Computed values

formula & space group & system & functional & calculated energy band gap [eV] & measured \\
\hline
LaGaAl & P6$_{3}$/mmc, No. 194 & - & HSE06 hybrid DFT & 0.0 & - \\
Zn$_{3}$Cd$_{3}$Se$_{2}$Te$_{4}$ & P3m1, No. 156 & - & GGA-PBEsol & 0.0 & - \\
V6Mo3Mn2Cr & Cmmm & - & AM05 & 0.0 & - \\
KHS & P1, No. 1 & - & DFT-LDA & 1.2 & - \\
MgCd2ZnSe4 & Pm & at 0.5 GPa & DD-RSH-CAM & 2.6 & - \\
ordered In$_{0.8}$Al$_{0.2}$P$_{0.8}$Sb$_{0.2}$ & Imm2, No. 44 & +1.5% uniaxial strain along [010] & HSE06 hybrid DFT & 1.0 & - \\
NiYScSiO$_{6}$ & R3, No. 146 & - & DD-r2SCANH & 6.4 & - \\
Mg$_{2}$SnS$_{3}$ & P-3m1, No. 164 & - & DFT-LDA & 0.8 & - \\
ordered Cs$_{0.5}$Rb$_{0.5}$HTe & Pm, No. 6 & on the lattice of CsRbH2Se2 & DD-PBE0 & 4.0 & - \\
TiNbRu$_{3}$Ga & Amm2, No. 38 & -1.5% uniaxial strain along [001] & HSEsol & 0.0 & - \\
Mo$_{2}$Ti$_{3}$Mn & R-3m, No. 166 & - & r2SCAN+rVV10 & 0.0 & - \\
KNaCdS$_{2}$ & P2/c, No. 13 & - & DSH+SOC & 3.9 & - \\
BaHfSb2O8 & C2/m & - & HISS & 5.3 & - \\
CdGaAsSe & R3m & - & r2SCAN+rVV10 & 0.7 & - \\
MgZn$_{3}$Hg$_{2}$S$_{5}$Se & Cm, No. 8 & - & B1WC & 1.6 & - \\
BeCd$_{3}$S$_{4}$ & P-43m, No. 215 & -0.5% biaxial strain in the (001) plane & AM05 & 1.7 & - \\
ZrS$_{2}$ & R-3m, No. 166 & - & HSEsol & 1.5 & ZrS2 (1T octahedral layered, P-3m1): band gap = 1.68 eV \\
BaTl$_{2}$S$_{2}$Se$_{2}$ & Cccm, No. 66 & - & r2SCAN0 & 3.0 & - \\
ordered SnS$_{0.75}$Se$_{0.25}$Te & P3m1, No. 156 & - & r2SCAN+rVV10 & 0.0 & - \\
SrPbZnO2ICl & Cm & - & HISS+SOC & 3.5 & - \\
GaAl3N4 & Amm2 & -1.5% biaxial strain in the (001) plane, other dimensions held & r2SCAN meta-GGA & 3.7 & Al0.75Ga0.25N (alloy, wurtzite, P63mc): band gap = 5.25 eV (film, 300 K, deep-UV photoluminescence) \\
TiMo$_{2}$Se$_{6}$ & P3m1, No. 156 & -1.5% biaxial strain in the (0001) plane & rVV10 & 0.0 & - \\
SrInF$_{5}$ & P-1, No. 2 & - & GGA-PBEsol & 3.5 & - \\
TeO2 & P212121 & - & rev-vdW-DF2 & 2.9 & TeO2 (P41212): optical gap = 3.5 eV \\